Relaxed structures from a DFT study of Nb on Sb's site in Sb2Se3 (Pnma)

They can include metastable forms and reference structures, such as a clean host or a free molecule. Learned potentials proposed many of the starting structures, and made any amorphous part.

A periodic cell (NbSb23Se36, charge +2), relaxed in r2SCAN+rVV10:
60
Lattice="0 0 -11.609 0 -11.9659 0 -12.0115 0 0" pbc="T T T"
Sb -4.238 -8.889 -11.265
Sb -4.256 -1.033 -11.269
Sb -4.222 -4.958 -11.127
Se -10.537 -4.999 -11.01
Se -10.88 -9.175 -10.768
Se -10.907 -0.87 -10.799
Se -6.539 -9.009 -10.075
Se -6.62 -4.973 -10.097
Se -6.561 -0.943 -10.069
Nb -0.293 -10.981 -9.566
Sb -11.776 -6.941 -9.556
Sb -11.808 -3.063 -9.588
Se -3.052 -10.96 -9.378
Se -3.423 -6.961 -9.372
Se -3.429 -2.978 -9.376
Se -9.82 -10.992 -8.324
Se -9.553 -6.961 -8.117
Se -9.578 -3.038 -8.126
Sb -5.595 -6.967 -7.806
Sb -5.601 -2.943 -7.81
Sb -5.398 -10.934 -7.634
Se -0.671 -9.112 -7.581
Se -0.682 -0.859 -7.571
Se -0.719 -5.01 -7.227
Sb -10.282 -9.079 -6.461
Sb -10.297 -0.957 -6.46
Se -4.471 -4.948 -6.428
Se -4.394 -8.867 -6.317
Se -4.385 -1.028 -6.337
Sb -10.313 -4.996 -6.238
Se -7.506 -10.993 -5.354
Sb -1.756 -10.958 -5.216
Se -7.591 -6.994 -5.207
Sb -1.755 -6.949 -5.224
Se -7.594 -3.026 -5.207
Sb -1.77 -3.027 -5.239
Se -11.341 -10.979 -4.36
Se -11.361 -2.947 -4.358
Se -11.351 -7.063 -4.316
Sb -6.432 -8.984 -3.852
Sb -6.382 -5.003 -3.922
Sb -6.445 -1.022 -3.841
Se -2.485 -4.972 -3.511
Se -2.478 -9.03 -3.432
Se -2.481 -0.934 -3.444
Se -8.576 -8.993 -2.219
Se -8.478 -4.982 -2.19
Se -8.584 -0.971 -2.219
Sb -0.236 -8.933 -1.91
Sb -0.192 -4.946 -1.928
Sb -0.248 -0.991 -1.913
Se -5.381 -10.966 -1.495
Se -5.335 -7.002 -1.474
Se -5.346 -2.956 -1.464
Se -1.501 -6.919 -0.693
Se -1.547 -3 -0.704
Se -1.459 -10.976 -0.484
Sb -7.744 -10.974 -0.395
Sb -7.719 -7.002 -0.408
Sb -7.736 -2.991 -0.398

A periodic cell (NbSb23Se36, atomic moments summing to 1.4 μB), relaxed in r2SCAN+rVV10 with forces of up to 0.16 eV/Å left:
60
Lattice="0 0 -11.609 0 -11.9659 0 -12.0115 0 0" pbc="T T T"
Sb -4.228 -8.936 -11.202
Sb -4.26 -4.958 -11.153
Sb -4.246 -0.989 -11.195
Se -10.487 -5.012 -11.07
Se -10.682 -9.088 -10.865
Se -10.737 -0.936 -10.871
Se -6.582 -8.993 -10.088
Se -6.639 -4.982 -10.098
Se -6.597 -0.967 -10.076
Sb -11.705 -6.992 -9.651
Sb -11.753 -3.039 -9.656
Nb -0.112 -10.975 -9.541
Se -3.301 -10.955 -9.391
Se -3.438 -6.963 -9.369
Se -3.444 -2.98 -9.363
Se -9.692 -10.983 -8.329
Se -9.552 -3.055 -8.151
Se -9.522 -6.957 -8.125
Sb -5.607 -6.963 -7.789
Sb -5.615 -2.945 -7.785
Sb -5.504 -10.935 -7.706
Se -0.643 -9.093 -7.534
Se -0.669 -0.909 -7.55
Se -0.711 -5.001 -7.2
Sb -10.265 -9.083 -6.46
Sb -10.287 -0.951 -6.492
Se -4.418 -8.908 -6.36
Se -4.467 -4.95 -6.424
Se -4.42 -0.99 -6.366
Sb -10.302 -5.008 -6.248
Se -7.546 -10.995 -5.259
Sb -1.724 -6.946 -5.282
Sb -1.743 -10.953 -5.228
Se -7.566 -7.005 -5.186
Se -7.574 -3.022 -5.195
Sb -1.736 -2.995 -5.247
Se -11.31 -10.99 -4.404
Se -11.321 -7.06 -4.374
Se -11.325 -2.934 -4.377
Sb -6.382 -5.005 -3.854
Sb -6.408 -9 -3.829
Sb -6.424 -1.02 -3.829
Se -2.467 -4.979 -3.542
Se -2.438 -9.028 -3.436
Se -2.449 -0.933 -3.43
Se -8.564 -8.995 -2.223
Se -8.513 -4.986 -2.214
Se -8.578 -0.982 -2.221
Sb -0.198 -8.939 -1.852
Sb -0.193 -4.96 -1.938
Sb -0.2 -0.998 -1.839
Se -5.382 -10.97 -1.483
Se -5.366 -6.987 -1.488
Se -5.38 -2.973 -1.479
Se -1.509 -6.923 -0.689
Se -1.535 -3.017 -0.707
Sb -7.755 -10.976 -0.391
Se -1.371 -10.945 -0.374
Sb -7.742 -7.005 -0.409
Sb -7.759 -2.99 -0.409

A periodic cell (NbSb23Se36, charge -2), relaxed in r2SCAN+rVV10 with forces of up to 0.13 eV/Å left:
60
Lattice="0 0 -11.609 0 -11.9659 0 -12.0115 0 0" pbc="T T T"
Sb -4.28 -8.962 -11.152
Se -10.295 -5.114 -11.177
Se -10.426 -8.933 -11.145
Sb -4.224 -4.979 -11.129
Sb -4.238 -0.958 -11.134
Se -10.244 -1.196 -11.038
Nb -11.072 -11.145 -10.054
Se -6.68 -8.976 -10.094
Se -6.628 -5.017 -10.119
Se -6.634 -1.034 -10.103
Sb -11.861 -3.395 -9.868
Sb -11.866 -6.679 -9.827
Se -3.595 -10.921 -9.326
Se -3.496 -6.991 -9.313
Se -3.481 -3.013 -9.322
Se -0.657 -0.505 -8.582
Se -9.475 -10.712 -8.166
Se -9.656 -6.891 -7.971
Se -9.699 -3.167 -7.992
Sb -5.766 -10.942 -7.774
Sb -5.684 -6.94 -7.754
Sb -5.66 -2.959 -7.735
Se -0.814 -8.875 -7.119
Se -0.751 -4.881 -6.905
Sb -11.038 -1.205 -6.615
Se -4.456 -0.952 -6.45
Se -4.519 -8.97 -6.428
Se -4.45 -4.969 -6.409
Sb -10.405 -8.979 -6.286
Sb -10.254 -5.042 -6.165
Sb -1.405 -2.66 -5.426
Se -7.572 -11.058 -5.157
Se -7.51 -7.041 -5.155
Se -7.496 -3.038 -5.171
Sb -1.868 -10.779 -5.099
Sb -1.833 -6.837 -5.141
Se -11.432 -11.04 -4.348
Se -11.451 -7.032 -4.072
Se -11.331 -2.968 -3.866
Sb -6.335 -9.067 -3.832
Sb -6.292 -5.039 -3.825
Sb -6.306 -1.041 -3.842
Se -2.619 -4.9 -3.409
Se -2.596 -8.985 -3.319
Se -2.535 -0.85 -3.278
Se -8.513 -9.019 -2.27
Se -8.486 -5.001 -2.29
Se -8.469 -1.019 -2.259
Sb -0.377 -4.954 -2.116
Sb -0.292 -0.96 -1.964
Sb -0.263 -9.022 -1.755
Se -5.316 -10.978 -1.487
Se -5.318 -6.979 -1.527
Se -5.281 -3.015 -1.503
Se -1.49 -2.953 -0.556
Se -1.53 -7.062 -0.527
Sb -7.712 -7.007 -0.484
Sb -7.672 -3.014 -0.48
Sb -7.759 -10.98 -0.442
Se -1.204 -10.962 -0.039

A periodic cell (NbSb23Se36, charge -2, atomic moments summing to 1.4 μB), relaxed in r2SCAN+rVV10 with forces of up to 0.11 eV/Å left:
60
Lattice="0 0 -11.609 0 -11.9659 0 -12.0115 0 0" pbc="T T T"
Sb -4.267 -8.938 -11.16
Sb -4.289 -4.926 -11.208
Sb -4.165 -0.967 -11.18
Se -10.38 -5.096 -10.986
Se -10.53 -1.107 -10.964
Se -10.475 -8.968 -10.82
Se -6.663 -8.921 -10.122
Se -6.66 -4.939 -10.131
Se -6.618 -0.94 -10.147
Sb -11.833 -3.024 -9.734
Nb -11.754 -11.071 -9.619
Sb -11.728 -7.043 -9.447
Se -3.553 -10.909 -9.309
Se -3.516 -6.945 -9.347
Se -3.535 -2.935 -9.345
Se -9.459 -11.028 -8.281
Se -9.546 -3.137 -8.176
Se -9.498 -6.925 -8.063
Sb -5.779 -10.922 -7.844
Se -0.531 -9.209 -7.761
Sb -5.733 -6.894 -7.837
Sb -5.745 -2.882 -7.815
Se -0.596 -0.903 -7.764
Se -0.759 -4.969 -7.248
Se -4.603 -8.905 -6.457
Se -4.556 -4.887 -6.473
Sb -10.313 -1.058 -6.52
Sb -10.273 -9.134 -6.397
Se -4.556 -0.907 -6.441
Sb -10.347 -4.975 -6.233
Sb -1.764 -3.214 -5.269
Se -7.619 -10.965 -5.151
Sb -1.891 -7.112 -5.243
Se -7.599 -6.962 -5.18
Se -7.597 -2.976 -5.188
Sb -1.864 -10.986 -5.072
Se -11.384 -7.173 -4.605
Se -11.339 -11.029 -4.533
Se -11.365 -2.913 -4.438
Sb -6.321 -8.972 -3.941
Sb -6.339 -4.972 -3.904
Sb -6.379 -0.984 -3.854
Se -2.447 -5.14 -3.567
Se -2.521 -9.01 -3.438
Se -2.546 -0.906 -3.352
Se -8.527 -8.922 -2.277
Se -8.508 -4.923 -2.279
Se -8.556 -0.954 -2.254
Sb -11.67 -8.476 -1.585
Sb -11.721 -5.528 -1.617
Sb -0.323 -0.972 -1.64
Se -5.39 -10.918 -1.52
Se -5.356 -6.919 -1.516
Se -5.357 -2.931 -1.493
Se -1.557 -2.945 -0.561
Sb -7.76 -10.919 -0.46
Se -1.588 -7.01 -0.479
Sb -7.767 -6.918 -0.49
Sb -7.766 -2.9 -0.438
Se -1.295 -10.992 -0.123

A periodic cell (NbSb23Se36, charge -4, atomic moments summing to 1.4 μB), relaxed in r2SCAN+rVV10:
60
Lattice="0 0 -11.609 0 -11.9659 0 -12.0115 0 0" pbc="T T T"
Sb -3.918 -0.863 -11.17
Sb -4.26 -4.83 -11.106
Se -10.467 -5.105 -10.985
Se -10.736 -9.115 -10.914
Sb -4.024 -8.984 -10.932
Se -10.723 -0.951 -10.945
Se -6.484 -8.942 -10.077
Se -6.632 -4.987 -10.08
Se -6.485 -0.877 -10.134
Sb -11.865 -3.003 -9.767
Nb -0.274 -11.041 -9.663
Sb -11.866 -7.116 -9.467
Se -3.1 -10.971 -9.285
Se -3.5 -2.918 -9.281
Se -3.463 -6.942 -9.21
Se -9.793 -11.073 -8.455
Se -9.49 -7.02 -8.262
Se -9.584 -3.071 -8.251
Se -0.607 -9.151 -7.679
Sb -5.723 -6.921 -7.694
Sb -5.735 -2.865 -7.69
Se -0.728 -0.963 -7.662
Sb -6.852 -10.304 -7.416
Se -0.723 -5.013 -7.417
Sb -10.031 -9.123 -6.624
Se -4.738 -9.021 -6.463
Sb -10.397 -1.041 -6.489
Se -4.548 -4.879 -6.411
Sb -10.367 -5.011 -6.343
Se -4.569 -1.041 -6.309
Sb -1.855 -7.011 -5.362
Sb -1.854 -3.08 -5.271
Sb -1.779 -10.956 -5.233
Se -7.648 -3 -5.163
Se -7.54 -6.965 -5.124
Se -7.656 -11.055 -4.942
Se -11.368 -7.114 -4.681
Se -11.354 -3 -4.558
Se -11.324 -11.016 -4.525
Sb -6.167 -1.121 -4.023
Sb -6.369 -4.976 -3.778
Sb -6.303 -8.9 -3.676
Se -2.509 -8.982 -3.593
Se -2.425 -5.077 -3.602
Se -2.465 -1.02 -3.492
Se -8.523 -8.935 -2.201
Se -8.494 -4.899 -2.165
Se -8.412 -0.987 -2.143
Sb -0.223 -1.082 -1.772
Sb -11.81 -8.5 -1.692
Sb -11.722 -5.546 -1.668
Se -5.379 -6.949 -1.579
Se -5.258 -10.904 -1.484
Se -5.301 -2.982 -1.374
Se -1.686 -6.981 -0.639
Se -1.594 -2.955 -0.613
Se -1.427 -11.086 -0.536
Sb -7.735 -6.904 -0.45
Sb -7.613 -11.002 -0.37
Sb -7.656 -2.784 -0.243

A periodic cell (NbSb23Se36, charge -3, atomic moments summing to 0.7 μB), relaxed in r2SCAN+rVV10 with forces of up to 0.12 eV/Å left:
60
Lattice="0 0 -11.609 0 -11.9659 0 -12.0115 0 0" pbc="T T T"
Sb -4.279 -8.959 -11.159
Se -10.344 -5.107 -11.21
Sb -4.279 -0.944 -11.159
Se -10.441 -8.933 -11.065
Sb -4.232 -4.957 -11.105
Se -10.314 -1.221 -11.055
Se -6.692 -8.973 -10.092
Se -6.648 -5.01 -10.118
Se -6.67 -1.024 -10.111
Nb -11.188 -11.209 -10.043
Sb -11.978 -6.642 -9.876
Sb -11.898 -3.431 -9.88
Se -3.591 -10.935 -9.33
Se -3.524 -6.981 -9.301
Se -3.501 -2.994 -9.323
Se -0.598 -0.482 -8.362
Se -9.425 -10.722 -8.213
Se -9.625 -3.186 -8.131
Se -9.619 -6.909 -8.036
Sb -5.764 -10.945 -7.767
Sb -5.718 -6.936 -7.754
Sb -5.678 -2.956 -7.72
Se -0.768 -8.868 -7.173
Se -0.703 -4.822 -6.906
Sb -10.807 -1.196 -6.564
Sb -10.347 -9.042 -6.39
Se -4.532 -8.96 -6.437
Se -4.471 -4.961 -6.414
Se -4.459 -0.953 -6.44
Sb -10.165 -5.058 -6.283
Sb -1.211 -2.622 -5.466
Se -7.512 -3.023 -5.158
Se -7.569 -11.049 -5.149
Sb -1.847 -10.799 -5.112
Se -7.524 -7.038 -5.132
Sb -1.788 -6.881 -5.126
Se -11.393 -11.105 -4.422
Se -11.413 -6.972 -4.094
Sb -6.332 -9.061 -3.813
Sb -6.309 -5.033 -3.811
Sb -6.317 -1.03 -3.827
Se -11.307 -3.002 -3.737
Se -2.538 -8.974 -3.354
Se -2.634 -4.919 -3.447
Se -2.557 -0.807 -3.281
Se -8.527 -9.007 -2.266
Se -8.505 -5.001 -2.282
Se -8.493 -1.007 -2.251
Sb -0.404 -4.969 -2.146
Sb -0.333 -0.962 -1.958
Sb -0.146 -9.038 -1.617
Se -5.362 -10.963 -1.462
Se -5.343 -6.983 -1.531
Se -5.313 -3.011 -1.493
Se -1.541 -2.938 -0.569
Se -1.579 -7.116 -0.488
Sb -7.731 -7.017 -0.461
Sb -7.709 -3.007 -0.467
Sb -7.822 -10.971 -0.412
Se -1.247 -10.941 -0.047

A periodic cell (NbSb23Se36, charge -3, atomic moments summing to 1.9 μB), relaxed in r2SCAN+rVV10 with forces of up to 0.10 eV/Å left:
60
Lattice="0 0 -11.609 0 -11.9659 0 -12.0115 0 0" pbc="T T T"
Sb -4.293 -8.945 -11.196
Sb -4.308 -4.928 -11.228
Sb -4.185 -0.954 -11.175
Se -10.401 -5.086 -10.928
Se -10.551 -1.067 -10.928
Se -10.491 -8.981 -10.786
Se -6.684 -8.935 -10.117
Se -6.665 -4.956 -10.116
Se -6.64 -0.959 -10.098
Sb -11.862 -2.993 -9.671
Nb -11.764 -11.051 -9.58
Sb -11.784 -7.029 -9.431
Se -3.594 -10.912 -9.3
Se -3.538 -6.949 -9.349
Se -3.549 -2.946 -9.334
Se -9.462 -11.005 -8.27
Se -9.574 -3.107 -8.153
Se -9.523 -6.928 -8.057
Sb -5.846 -10.94 -7.911
Sb -5.752 -6.911 -7.858
Sb -5.775 -2.88 -7.854
Se -0.557 -9.211 -7.736
Se -0.586 -0.89 -7.74
Se -0.742 -4.945 -7.247
Se -4.641 -8.953 -6.454
Se -4.6 -4.931 -6.452
Se -4.618 -0.921 -6.45
Sb -10.254 -9.122 -6.385
Sb -10.273 -1.02 -6.448
Sb -10.337 -4.978 -6.23
Se -7.672 -10.959 -5.164
Sb -1.914 -7.055 -5.238
Se -7.616 -6.984 -5.187
Sb -1.784 -3.104 -5.213
Se -7.651 -2.961 -5.208
Sb -1.866 -10.966 -5.118
Se -11.409 -7.165 -4.603
Se -11.356 -11.007 -4.515
Se -11.356 -2.883 -4.441
Sb -6.303 -8.998 -4.057
Sb -6.307 -5.007 -4.024
Sb -6.42 -1.001 -3.953
Se -2.51 -9.004 -3.465
Se -2.421 -5.073 -3.548
Se -2.537 -0.899 -3.371
Se -8.504 -4.95 -2.289
Se -8.564 -0.974 -2.252
Se -8.529 -8.951 -2.249
Sb -11.609 -8.445 -1.574
Sb -11.688 -5.513 -1.591
Sb -0.316 -0.955 -1.577
Se -5.381 -10.931 -1.473
Se -5.361 -6.936 -1.49
Se -5.362 -2.937 -1.48
Se -1.571 -2.95 -0.572
Sb -7.774 -10.959 -0.453
Sb -7.792 -6.954 -0.503
Se -1.575 -6.997 -0.474
Sb -7.786 -2.963 -0.485
Se -1.359 -10.995 -0.08

A periodic cell (NbSb23Se36, charge -1, atomic moments summing to 0.6 μB), relaxed in r2SCAN+rVV10 with forces of up to 0.15 eV/Å left:
60
Lattice="0 0 -11.609 0 -11.9659 0 -12.0115 0 0" pbc="T T T"
Sb -4.275 -8.947 -11.143
Se -10.409 -8.828 -11.13
Sb -4.249 -4.979 -11.136
Se -10.271 -1.302 -11.052
Sb -4.233 -0.964 -11.11
Se -10.421 -5.128 -10.999
Nb -11.004 -11.139 -10.076
Se -6.675 -8.977 -10.095
Se -6.635 -5.014 -10.092
Se -6.637 -1.029 -10.107
Sb -11.826 -3.149 -9.792
Sb -11.762 -6.987 -9.744
Se -3.581 -10.917 -9.322
Se -3.487 -6.995 -9.307
Se -3.476 -3.003 -9.316
Se -0.651 -0.456 -8.635
Se -9.457 -10.715 -8.195
Se -9.617 -6.963 -7.961
Se -9.694 -3.04 -7.973
Sb -5.755 -10.946 -7.776
Sb -5.669 -6.94 -7.748
Sb -5.653 -2.966 -7.725
Se -0.782 -8.916 -7.128
Se -0.756 -4.906 -7.05
Sb -11.092 -1.148 -6.574
Se -4.516 -8.971 -6.415
Se -4.45 -4.968 -6.391
Se -4.461 -0.953 -6.433
Sb -10.397 -8.978 -6.217
Sb -10.293 -5.013 -6.216
Sb -1.457 -2.677 -5.457
Se -7.591 -11.057 -5.163
Sb -1.81 -6.866 -5.206
Se -7.51 -3.038 -5.169
Sb -1.887 -10.796 -5.11
Se -7.538 -7.044 -5.146
Se -11.467 -11.026 -4.271
Se -11.415 -6.989 -4.162
Se -11.339 -3.001 -3.967
Sb -6.358 -9.069 -3.839
Sb -6.33 -5.033 -3.808
Sb -6.316 -1.036 -3.848
Se -2.556 -4.912 -3.45
Se -2.583 -8.969 -3.329
Se -2.532 -0.88 -3.325
Se -8.526 -5.003 -2.263
Se -8.524 -9.008 -2.245
Se -8.475 -1.031 -2.245
Sb -0.378 -4.964 -2.05
Sb -0.283 -0.998 -2.022
Sb -0.284 -8.974 -1.819
Se -5.328 -10.98 -1.482
Se -5.331 -6.976 -1.507
Se -5.281 -3.021 -1.5
Se -1.485 -2.947 -0.556
Se -1.542 -7.069 -0.513
Sb -7.721 -6.995 -0.46
Sb -7.671 -3.03 -0.473
Sb -7.735 -10.994 -0.442
Se -1.13 -10.945 -0.107

A periodic cell (NbSb23Se36, charge -1, atomic moments summing to 1.9 μB), relaxed in r2SCAN+rVV10:
60
Lattice="0 0 -11.609 0 -11.9659 0 -12.0115 0 0" pbc="T T T"
Sb -4.254 -8.958 -11.177
Sb -4.261 -0.965 -11.183
Se -10.492 -4.989 -11.092
Sb -4.242 -4.958 -11.145
Se -10.619 -9.028 -10.888
Se -10.656 -0.95 -10.889
Se -6.619 -8.978 -10.079
Se -6.659 -4.98 -10.079
Se -6.626 -0.974 -10.077
Sb -11.732 -6.952 -9.663
Sb -11.765 -3.013 -9.656
Nb -11.966 -10.962 -9.551
Se -3.41 -10.945 -9.354
Se -3.454 -6.963 -9.351
Se -3.45 -2.975 -9.357
Se -9.592 -10.969 -8.308
Se -9.553 -3.063 -8.157
Se -9.53 -6.912 -8.139
Sb -5.63 -6.947 -7.787
Sb -5.624 -2.939 -7.782
Sb -5.617 -10.925 -7.73
Se -0.599 -9.1 -7.59
Se -0.626 -0.87 -7.591
Se -0.719 -4.965 -7.18
Sb -10.245 -9.056 -6.457
Sb -10.263 -0.935 -6.474
Se -4.467 -8.925 -6.374
Se -4.481 -4.944 -6.411
Se -4.454 -0.953 -6.384
Sb -10.297 -4.996 -6.249
Sb -1.734 -6.941 -5.268
Se -7.573 -10.996 -5.191
Sb -1.736 -10.934 -5.221
Se -7.574 -7.007 -5.163
Se -7.57 -3.013 -5.179
Sb -1.727 -2.98 -5.236
Se -11.283 -10.964 -4.44
Se -11.317 -7.069 -4.407
Se -11.319 -2.902 -4.372
Sb -6.4 -8.996 -3.809
Sb -6.374 -5.011 -3.829
Sb -6.41 -1.018 -3.822
Se -2.468 -4.97 -3.548
Se -2.422 -9.019 -3.424
Se -2.418 -0.878 -3.406
Se -8.572 -8.992 -2.21
Se -8.528 -4.982 -2.217
Se -8.575 -0.984 -2.206
Sb -0.198 -4.942 -1.869
Sb -0.158 -8.962 -1.798
Sb -0.134 -0.925 -1.838
Se -5.38 -10.962 -1.466
Se -5.385 -6.97 -1.485
Se -5.382 -2.976 -1.466
Se -1.534 -6.893 -0.652
Se -1.535 -2.986 -0.693
Sb -7.797 -10.98 -0.398
Sb -7.764 -6.989 -0.399
Sb -7.764 -3.004 -0.391
Se -1.354 -10.938 -0.288

A periodic cell (NbSb23Se36, charge +1, atomic moments summing to 0.7 μB), relaxed in r2SCAN+rVV10 with forces of up to 0.17 eV/Å left:
60
Lattice="0 0 -11.609 0 -11.9659 0 -12.0115 0 0" pbc="T T T"
Sb -4.251 -8.909 -11.209
Sb -4.28 -4.938 -11.159
Sb -4.259 -0.974 -11.191
Se -10.524 -5.018 -11.052
Se -10.72 -9.12 -10.867
Se -10.743 -0.938 -10.879
Se -6.588 -8.979 -10.082
Se -6.654 -4.965 -10.099
Se -6.606 -0.955 -10.073
Sb -11.769 -3.036 -9.654
Sb -11.73 -6.999 -9.608
Nb -0.115 -10.972 -9.493
Se -3.275 -10.953 -9.373
Se -3.461 -6.94 -9.374
Se -3.46 -2.976 -9.364
Se -9.702 -10.994 -8.305
Se -9.545 -6.945 -8.121
Se -9.571 -3.067 -8.14
Sb -5.619 -6.954 -7.79
Sb -5.627 -2.937 -7.794
Sb -5.504 -10.929 -7.694
Se -0.664 -9.116 -7.634
Se -0.67 -0.875 -7.629
Se -0.731 -5.008 -7.223
Sb -10.293 -9.084 -6.46
Sb -10.304 -0.97 -6.477
Se -4.439 -8.895 -6.35
Se -4.49 -4.939 -6.414
Se -4.443 -0.989 -6.356
Sb -10.326 -5.005 -6.229
Se -7.56 -10.98 -5.282
Se -7.603 -6.994 -5.196
Sb -1.756 -6.957 -5.242
Se -7.605 -3.007 -5.193
Sb -1.763 -3.023 -5.233
Sb -1.786 -10.982 -5.143
Se -11.321 -10.986 -4.432
Se -11.345 -7.075 -4.356
Se -11.352 -2.934 -4.361
Sb -6.411 -4.993 -3.875
Sb -6.442 -8.983 -3.845
Sb -6.445 -1.012 -3.835
Se -2.491 -4.982 -3.526
Se -2.484 -9.05 -3.406
Se -2.492 -0.931 -3.402
Se -8.586 -8.98 -2.221
Se -8.534 -4.975 -2.215
Se -8.594 -0.967 -2.223
Sb -0.181 -4.971 -1.922
Sb -0.206 -8.96 -1.827
Sb -0.203 -1.001 -1.808
Se -5.401 -10.956 -1.475
Se -5.375 -6.983 -1.48
Se -5.391 -2.953 -1.49
Se -1.525 -6.936 -0.708
Se -1.549 -3.018 -0.716
Sb -7.77 -10.966 -0.4
Se -1.392 -10.969 -0.351
Sb -7.756 -6.986 -0.417
Sb -7.767 -2.977 -0.416

A periodic cell (NbSb23Se36, charge +3, atomic moments summing to 0.7 μB), relaxed in r2SCAN+rVV10 with forces of up to 0.12 eV/Å left:
60
Lattice="0 0 -11.609 0 -11.9659 0 -12.0115 0 0" pbc="T T T"
Sb -4.248 -8.895 -11.255
Sb -4.271 -1.022 -11.264
Sb -4.213 -4.956 -11.107
Se -10.529 -4.995 -10.954
Se -10.897 -9.217 -10.719
Se -10.906 -0.807 -10.749
Se -6.549 -9.005 -10.082
Se -6.618 -4.966 -10.098
Se -6.57 -0.94 -10.075
Sb -11.821 -6.941 -9.557
Sb -11.839 -3.042 -9.594
Nb -0.366 -10.972 -9.547
Se -3.021 -10.957 -9.357
Se -3.425 -6.966 -9.367
Se -3.425 -2.972 -9.376
Se -9.844 -10.985 -8.34
Se -9.572 -6.98 -8.116
Se -9.587 -3.005 -8.129
Sb -5.608 -6.966 -7.813
Sb -5.611 -2.938 -7.818
Sb -5.519 -10.927 -7.531
Se -0.707 -9.111 -7.544
Se -0.722 -0.858 -7.544
Se -0.725 -5.003 -7.245
Sb -10.316 -9.036 -6.461
Sb -10.329 -0.96 -6.482
Se -4.478 -4.945 -6.435
Se -4.4 -8.865 -6.313
Se -4.389 -1.014 -6.341
Sb -10.321 -4.987 -6.247
Se -7.505 -10.994 -5.361
Sb -1.758 -10.964 -5.232
Se -7.59 -6.997 -5.22
Sb -1.754 -6.942 -5.238
Se -7.593 -3.019 -5.22
Sb -1.781 -3.042 -5.231
Se -11.322 -7.067 -4.361
Se -11.349 -2.936 -4.374
Se -11.356 -10.982 -4.304
Sb -6.379 -4.997 -3.953
Sb -6.415 -8.959 -3.843
Sb -6.424 -1.033 -3.837
Se -2.465 -4.997 -3.494
Se -2.471 -9.023 -3.438
Se -2.48 -0.965 -3.445
Se -8.577 -8.991 -2.235
Se -8.47 -4.981 -2.203
Se -8.58 -0.968 -2.24
Sb -0.239 -8.978 -1.953
Sb -0.247 -1.001 -1.964
Sb -0.181 -4.972 -1.878
Se -5.384 -10.965 -1.505
Se -5.324 -7.011 -1.487
Se -5.328 -2.952 -1.478
Se -1.486 -6.947 -0.675
Se -1.516 -3.007 -0.68
Se -1.461 -10.978 -0.518
Sb -7.751 -10.974 -0.416
Sb -7.713 -7.003 -0.428
Sb -7.722 -2.991 -0.422

A periodic cell (NbSb23Se36, charge +2), relaxed in r2SCAN+rVV10 with forces of up to 0.17 eV/Å left:
60
Lattice="0 0 -11.609 0 -11.9659 0 -12.0115 0 0" pbc="T T T"
Sb -4.301 -4.966 -11.242
Sb -4.178 -8.908 -11.085
Sb -4.183 -1.029 -11.058
Se -10.446 -9.024 -10.982
Se -10.488 -5.036 -11.011
Se -10.473 -1.044 -10.978
Se -6.74 -9.16 -10.366
Se -6.746 -0.784 -10.356
Se -6.698 -4.997 -10.167
Sb -11.671 -10.997 -9.656
Sb -11.643 -7.025 -9.634
Sb -11.672 -3.027 -9.639
Se -3.495 -10.964 -9.285
Se -3.555 -7.013 -9.326
Se -3.577 -2.954 -9.304
Se -9.525 -3.013 -8.05
Se -9.527 -10.984 -8.039
Se -9.5 -6.99 -8.043
Sb -5.723 -10.942 -7.746
Sb -5.762 -6.963 -7.722
Sb -5.789 -2.985 -7.714
Se -0.661 -8.966 -7.287
Se -0.659 -4.989 -7.285
Se -0.666 -1.006 -7.294
Se -4.514 -4.964 -6.511
Se -4.528 -8.952 -6.391
Se -4.559 -0.972 -6.39
Sb -10.299 -8.995 -6.252
Sb -10.304 -1.015 -6.253
Sb -10.295 -5.003 -6.246
Sb -1.733 -6.966 -5.355
Sb -1.739 -2.972 -5.356
Sb -1.731 -10.952 -5.343
Se -7.586 -10.98 -5.208
Se -7.547 -6.989 -5.127
Se -7.573 -3.012 -5.149
Se -11.367 -10.973 -4.304
Se -11.389 -6.967 -4.28
Se -11.388 -3.01 -4.292
Sb -6.329 -9.001 -3.922
Sb -6.348 -1.003 -3.937
Sb -6.348 -4.989 -3.723
Se -2.571 -4.972 -3.556
Se -2.484 -8.961 -3.548
Se -2.494 -0.987 -3.549
Se -8.546 -4.976 -2.233
Se -8.395 -9.204 -2.094
Se -8.401 -0.774 -2.064
Sb -0.334 -8.938 -1.963
Sb -0.432 -4.959 -1.98
Sb -0.343 -0.975 -1.953
Se -5.1 -10.98 -1.756
Se -5.327 -6.958 -1.488
Se -5.342 -3.004 -1.49
Nb -7.177 -10.959 -0.659
Se -1.504 -10.929 -0.597
Se -1.57 -6.974 -0.595
Se -1.584 -2.924 -0.595
Sb -7.73 -6.977 -0.437
Sb -7.738 -2.986 -0.437
